## Pt2Ti (space group Immm), (010) slab, 5.7 Å thick layer
r2SCAN+SOC results
calculated E_g: 0.0 eV

## In4Ga3AlSb8 (space group Pm), Hg substituting for Ga (site 1 of 3), 1 in 6
r2SCAN meta-GGA results
unit-cell edge length a: 7.744 Å
unit-cell parameter b: 4.489 Å
c lattice constant: 14.85 Å
mean dopant-site bond length (CN = 4): 2.795 Å
ΔV_atom/V_atom: 0.808 %

## Ni3V2O8 (space group Cmce)
optPBE-vdW results
calculated widest band gap in the vicinity of the Fermi level: 0.599 eV
calculated HOMO-LUMO gap: 0.599 eV
experiment: band gap = 2.29 eV (Kagome staircase, single crystal, 300 K, optical absorption)

## TeAsCl (space group P3m1), sheet, 2 monolayers
r2SCAN+D3(BJ) results
cleavage energy: 0.5 J m⁻²

## PtPd8 (space group I4/mmm)
HSE06 hybrid DFT results
calculated E_g: 0.0 eV

## chalcopyrite silver aluminum disulfide (space group I-42d)
HSE06 hybrid DFT results
unit-cell edge length a: 5.739 Å
c lattice constant: 10.38 Å
experiment: a = 5.707, c = 10.28 Å (chalcopyrite, 298 K)

## VInSe2 (space group P-6m2), (11-20) slab, 8.2 Å thick layer
DFT-LDA results
remark: doubtful: it includes the strain energy of another functional's geometry
surface formation energy: 1.0 J m⁻²

## Ru3B (space group Cmcm), (110) slab, 13.3 Å thick layer
HSE06 hybrid DFT results
calculated E_g: 0.0 eV

## CuMg3Sr (space group P21/m), (110) slab, 8.1 Å thick layer
HSE06 hybrid DFT results
workfunction: 3.0 eV

## Sn4Ni2Pd (space group P-1)
HSE06 hybrid DFT results
calculated E_g: 0.0 eV

## tetragonal germanium monophosphide, (110) slab, 7.5 Å thick layer
r2SCAN+D3(BJ) results
workfunction: 4.7 eV

## Sc3As2 (space group Pnma), point defect Sn(As) (7-fold site), 1 of 16 replaced
rMS-RPBEl results
density of states within about 0.4 eV of the Fermi energy: 0.741 states/eV per atom